DFT results

Cl (space group I-43m) | PET-OMat-S+D3(BJ) (machine-learned potential) | mean atomic volume 45.8 Å³ per atom [experimental value: Cl (Cmce): volume 27.53 Å³/atom (22 K, diffraction)]
Ag₂CdSiTe₄ (space group No. 39) | DFT-r2SCAN | mean atomic volume 31.9 Å³ per atom
Sc2SnSb (space group Cmcm) | r2SCAN-L | mean atomic volume 24.6 Å³ per atom
CaInAlSe₄ (space group No. 82), (100) in-plane biaxial strain of +2% | SevenNet-l3i5+D3(BJ) (machine-learned potential) | mean atomic volume 28.6 Å³ per atom
CB4Cl6O (space group R3m) | r2SCAN+D3(BJ) | mean atomic volume 21.3 Å³ per atom [experimental value: volume 22.69 Å³/atom (292 K, diffraction)]
Au8Zn2Cd (space group C2/m) | MACE-MPA-0 (machine-learned potential) | mean atomic volume 17.7 Å³ per atom
TeBr (space group No. 2) | r2SCAN+D3(BJ) | mean atomic volume 33.2 Å³ per atom
Ta₂Rh₂GaAl (space group No. 187) | optPBE-vdW | mean atomic volume 15.5 Å³ per atom
Ga₄NPAs₂ (space group No. 115) | DFT-PBEsol | mean atomic volume 18.8 Å³ per atom
Ti₄O₅ (space group No. 87), uniaxially strained by +3% along [001] | DFT-HSE06 | mean atomic volume 10.1 Å³ per atom
BaV₂SnO₆ (space group No. 123) | DFT-r2SCAN | mean atomic volume 11.8 Å³ per atom
CoNi₅ (space group No. 123), (001) in-plane biaxial strain of +0.5% | PET-OMat-S (machine-learned potential) | mean atomic volume 10.8 Å³ per atom